Calculated properties

1. trigonal AlIn₃N₆Sc₂ (P3m1, No. 156): DFT (r2SCAN) (remark: doubtful) hole effective mass mh* harmonically averaged over directions 0.581 m0
2. hexagonal tungsten phosphide (WP) (P6̄m2, No. 187): rSCAN (remark: doubtful: it includes the strain energy of another functional's geometry) ΔEf -0.45 eV/atom
3. ScIn2N3 (P-3m1), -1.5% biaxial strain in the (0001) plane: PBEsol0 calculated band-gap energy 2.93 eV
4. tetragonal rubidium tellurate (Rb₂TeO₄) (I4/mmm, No. 139): PET-OMat-S (machine-learned potential) lowest ω_opt(Γ) (< 0 if imaginary) 88.45 cm⁻¹
5. ScInY2N4 (C2/m): AM05 calculated band-gap energy 0.87 eV
6. PbGaAlS4 (P4/nbm): MACE-MPA-0 (machine-learned potential) atomic volume 24.0 Å³ per atom
7. SrMoO4 (C2/c), on the lattice of HgMoO4: DFT (r2SCAN) (remark: doubtful: two programs disagree under PBEsol) lowest ω_opt(Γ) (< 0 if imaginary) 49.74 cm⁻¹
8. tetragonal N₂NbZr (P4/mmm, No. 123), +3.38% shear strain between [110] and [001]: DFT (r2SCAN) (remark: without LO-TO splitting) highest optical phonon frequency at Γ 518 cm⁻¹
9. tetragonal MgPt₃Ti₂ (P4/mmm, No. 123): DFT-PBEsol electronic density of states near the Fermi level (within about 0.2 eV) 0.803 states/eV per atom, Voigt–Reuss–Hill shear modulus 82.44 GPa, Young's modulus E in the Hill approximation 214.3 GPa, C11 298.5 GPa, C12 103.7 GPa, C13 134.3 GPa
10. monoclinic Ca₃HfSb₆Zr₂ (Cm, No. 8): SG4 electronic density of states near the Fermi level (within about 0.4 eV) 0.349 states/eV per atom, mixing enthalpy with respect to R3m CaZrSb₂ and R3m CaHfSb₂ 0.053 meV/atom
11. trigonal AsCuTe (P3̄m1, No. 164): hybrid DFT (HSE06) (remark: without LO-TO splitting) highest optical phonon frequency at Γ 237 cm⁻¹
12. rhombohedral MgOSc₂ (R3̄m, No. 166): DFT (r2SCAN) (ρλ)_ab 16.35 10⁻¹⁶ Ω m², out-of-plane (c-axis) ρλ product 21.03 10⁻¹⁶ Ω m²
13. tetragonal Ag₅Fe₄ (I4/mmm, No. 139): PBEsol+DMFT calculated band-gap energy 0.00 eV
14. BaRh2In (R-3m): DFT-PBEsol ρ(300 K) 49.5 uOhm cm
15. orthorhombic AsCaH (Pnma, No. 62): TASK hole effective mass mh* harmonically averaged over directions 0.359 m0
16. triclinic F₆FeIn (P1̄, No. 2): DFT (r2SCAN) (remark: doubtful) hole effective mass mh* harmonically averaged over directions 2.034 m0
17. LaZnPO (P4/nmm): AM05 ΔEf -1.87 eV/atom
18. tetragonal CdCu₂S₄Ti (I4̄2m, No. 121): hybrid DFT (HSE06) calculated lowest direct bandgap 1.858 eV
19. ScBiO4 (C2/c): mBEEF hole effective mass mh* harmonically averaged over directions 3.391 m0
20. rhombohedral AuCa₂Zn₃ (R3̄m, No. 166): DFT (LDA) electronic density of states near the Fermi level (within about 0.2 eV) 0.541 states/eV per atom
21. triclinic AuI₇PbSn (P1, No. 1): LAK (remark: doubtful: it includes the strain energy of another functional's geometry) mixing enthalpy with respect to P1̄ Pb₂AuI₇ and P1̄ Sn₂AuI₇ -0.974 meV/atom
22. wurtzite gallium nitride (P6₃mc, No. 186), +1.5% shear strain between [0001] and [1-100]: BEEF-vdW energy difference ΔE with respect to the unstrained lattice 0.739 meV/atom, shearing stress 1.317 GPa
23. cubic NiPd₃Si₈ (Pm3̄m, No. 221): DFT (r2SCAN) maximum phonon frequency at Γ (simulation cell) 375.2 cm⁻¹
24. rhombohedral potassium peroxydicarbonate (KCO₃) (R3̄c, No. 167): SevenNet-0 (machine-learned potential) atomic volume 18.3 Å³ per atom [experiment: KCO3 (P21/c): volume = 15.44 Å³/atom (diffraction)]
25. tetragonal LaO₈V₂Y (I4̄, No. 82): SOGGA hole effective mass mh* harmonically averaged over directions 2.113 m0, maximum phonon frequency at Γ (simulation cell) 833.6 cm⁻¹
26. super-Cmcm indium antimonide: PET-OMat-S (machine-learned potential) lowest ω_opt(Γ) (< 0 if imaginary) 12.19 cm⁻¹
27. orthorhombic diphosphorus trisulfide (P₂S₃) (Pnma, No. 62): GW (G0W0@r2SCAN) calculated band-gap energy 1.31 eV
28. MgPt2Al (P4/mmm): MACE-MPA-0 (machine-learned potential) (remark: without LO-TO splitting) highest optical phonon frequency at Γ 298 cm⁻¹
29. ThNF (R-3m): HSE06+BSE (remark: doubtful) binding energy Eb of the lowest-energy direct exciton 0.523 eV, index of refraction at 589 nm (excitons included) 2.352
30. CuBiZrS4 (Imma): PET-OMat-S (machine-learned potential) K0 64 GPa
31. tetragonal zirconium trialuminide (Al₃Zr) (P4/mmm, No. 123): hybrid DFT (HSE06) calculated band-gap energy 0.00 eV [experiment: Al3Zr (tetragonal, I4/mmm): band gap = 0 eV (a metal, no gap)]
32. Be4Te3O (P-43m): DFT (LDA) Voigt–Reuss–Hill shear modulus 52.67 GPa, Young's modulus E in the Hill approximation 130.2 GPa, C11 132.6 GPa, C12 57.03 GPa, C44 65.82 GPa, isotropic Poisson ratio (VRH) 0.236